Calculated properties

## zinc-blende ZnSe (space group F-43m), (110) surface, 10.0 Å film
PBEsol results
EA: 3.87 eV
experiment: electron affinity 4.12 eV ((110) face, photoemission ionisation energy minus band gap)

## MgHf2O5 (magnesium hafnium oxide) (space group Cmcm, No. 63), (010) facet, 10.3 Å thick layer
HSEsol results
EA: 3.30 eV

## CdCl2 (cadmium chloride) (space group R-3m, No. 166), 2D slab, 1L
PBE+D3(BJ) results
EA: 4.02 eV

## MgZnO2 (magnesium zinc oxide) (space group Cm, No. 8), (010) facet, 6.5 Å thick layer
HSE06@PBE results
EA: 3.27 eV

## skippenite (Bi2Se2Te), 2D slab, 3-layer slab
PBE+D3(BJ) results
EA: 4.81 eV

## (001)-oriented orthorhombic BaCl2 surface (space group Pnma, No. 62), 4.7 Å thick layer
PBEsol results
EA: 2.08 eV

## Ga2Se3 (gallium selenide) (space group P6122, No. 178), (0001) facet, 16.0 Å thick layer
PBE+D4 results
EA: 4.79 eV

## (0001)-oriented Te-I surface, 17.9 Å thick layer
HSE03 results
EA: 5.02 eV
experiment: Te (P3121): electron affinity 4.6 eV

## Mo1 S3 Te1 W1, 2D slab
optB88-vdW results
remark: doubtful
EA: 4.86 eV

## LiC (lithium carbide) (space group Immm, No. 71), (100) facet, 5.4 Å thick layer
HSE06@PBE results
EA: 2.23 eV

## (110)-oriented Ge2 N2 O1 surface (space group Imm2, No. 44), 5.9 Å thick layer
HSE06@PBE results
EA: 4.75 eV

## (110)-oriented zinc-blende GaN surface, 8.0 Å thick layer
PBEsol results
EA: 4.27 eV
experiment: GaN (P63mc): electron affinity 4.1 eV

## Al3In2GaSe6 (aluminum indium gallium selenide), 2D slab
PBE0@PBE results
remark: doubtful
EA: 3.08 eV

## BN (space group Fmm2), sheet, 2 layers
LAK results
EA: 1.18 eV
experiment: BN (cubic, F-43m): electron affinity -0.3 eV

## wurtzite GaP (space group P63mc), (10-10) surface, 13.3 Å film
PBE+D3 results
EA: 3.70 eV
experiment: GaP (cubic, F-43m): electron affinity 4 eV

## Al2PSb (space group R3m), (11-20) surface, 8.3 Å film
PBE0@PBE results
EA: 3.64 eV

## (010)-oriented TiO2-II surface, 11.0 Å thick layer
PBEsol results
EA: 4.48 eV
experiment: TiO2 (phase not stated): electron affinity 3.9 eV

## AlAs (aluminum arsenide), (10-10)-oriented slab, around 14 angstroms thick, outermost arsenic swapped out for antimony
HSE06 results
EA: 3.61 eV

## HfZrS4 (hafnium zirconium sulfide) (space group C2/m, No. 12), 2D slab, 1L
PBE results
EA: 5.27 eV

## 2H-WTe2, 2D slab, 3-layer slab
r2SCAN results
EA: 3.69 eV

## Na2MgCl4 (sodium magnesium chloride) (space group Pbam, No. 55), (100) facet, 10.3 Å thick layer
HSE06@PBE results
EA: 2.63 eV

## ScInN2 (scandium indium nitride), (010)-oriented slab, around 8 Å thick, {110} surface in the parent cubic setting
r2SCAN results
EA: 4.13 eV

## SnPtS4 (tin platinum sulfide) (space group P2/m, No. 10), 2D slab, 2-layer slab
LDA results
EA: 5.12 eV

## S3 Sb2 (space group C2/m, No. 12), 2D slab, 1L
LDA results
EA: 4.96 eV